Ba2CaReO6 (Fm-3m): calculated and measured properties

### Volume
| source | value | notes |
|---|---|---|
| expt. | 14.66 Å³/atom | diffraction |
| PBE | 14.98 Å³/atom | calculated |
| r²SCAN | 14.68 Å³/atom | calculated |

### Lattice constant a
| source | value | notes |
|---|---|---|
| expt. | 8.371 Å | 295 K |
| r²SCAN | 8.368 Å | calculated |